{"formula": "Pb2TiRuO6", "sg": "Pm, no. 6", "xc": "r²SCAN+D3(BJ)", "calculated band gap [eV]": 0.22}
{"formula": "AgF2(100) slab", "sg": "I4/mcm, no. 140", "case": "film thickness 8.3 Å", "xc": "hybrid DFT (HSE06)", "calculated band gap [eV]": 0.91, "expt.": "bulk AgF2 (alpha-AgF2, Pbca): band gap 2.2 eV (ceramic, spectroscopic ellipsometry)"}
{"formula": "ordered Al0.5Ga0.5GeS3", "sg": "P312, no. 149", "xc": "PBEsol+D3(BJ)", "calculated band gap [eV]": 1.35}
{"formula": "Y2SbTe", "sg": "P4/mmm, no. 123", "xc": "DFT-LDA", "calculated band gap [eV]": 0.00}
{"formula": "Ca2CdO3(001) slab", "sg": "Immm, no. 71", "case": "film thickness 5.0 Å", "xc": "HISS", "calculated band gap [eV]": 2.30}
{"formula": "ordered K0.6Na0.4I(010) slab", "sg": "Immm, no. 71", "case": "film thickness 6.8 Å", "xc": "hybrid DFT (HSE06)", "calculated band gap [eV]": 4.87}
{"formula": "dittmarite-type KH2MnPO5", "xc": "hybrid DFT (HSE06)", "remark": "not the ground state; doubtful: the run may have ended in a false, metastable or unconverged electronic or spin state", "calculated band gap [eV]": 4.55}
{"formula": "BiGaO3", "sg": "Pnma", "case": "(001) surface, 10.8 Å film", "xc": "DFT (PBEsol)", "remark": "doubtful: the cells may differ in a second way, such as a distortion that only some of them made, so their differences needn't come from the stated change", "calculated band gap [eV]": 2.39}
{"formula": "FeIn2S4(101) slab", "sg": "I-42m, no. 121", "case": "film thickness 9.9 Å", "xc": "hybrid DFT (HSE06)", "remark": "doubtful", "calculated band gap [eV]": 1.57, "expt.": "bulk FeIn2S4 (alloy, Fd-3m): band gap 1.45 eV (80 K, optical transmission)"}
{"formula": "Ti6Al2O", "sg": "P-3m1", "case": "(0001) surface, 18.5 Å film", "xc": "hybrid DFT (HSE06)", "calculated band gap [eV]": 0.00}
{"formula": "YbPd2Si", "sg": "Pnma", "case": "(010) surface, 10.3 Å film", "xc": "HISS", "calculated band gap [eV]": 0.00}
{"formula": "CdTe", "sg": "Pnma", "case": "(001) surface, 15.3 Å film", "xc": "hybrid DFT (HSE06)", "calculated band gap [eV]": 1.91, "expt.": "CdTe (F-43m): band gap 1.4 eV (p-type electrode)"}
{"formula": "Hf2CuSi4(001) slab", "sg": "Cmcm, no. 63", "case": "film thickness 7.3 Å", "xc": "HISS", "calculated band gap [eV]": 0.00}
{"formula": "CuAlBr4", "sg": "C2, no. 5", "xc": "GW (G₀W₀@HSE06)", "calculated band gap [eV]": 4.93, "expt.": "CuAlBr4 (P-42c): optical gap 4.39 eV (powder, diffuse reflectance onset)"}
{"formula": "Ag3Cu2(101) slab", "sg": "P4/mmm, no. 123", "case": "film thickness 11.1 Å", "xc": "r²SCAN+SOC", "calculated band gap [eV]": 0.00}
{"formula": "Hf3MnN", "sg": "Cmcm, no. 63", "xc": "r²SCAN+rVV10", "calculated band gap [eV]": 0.00}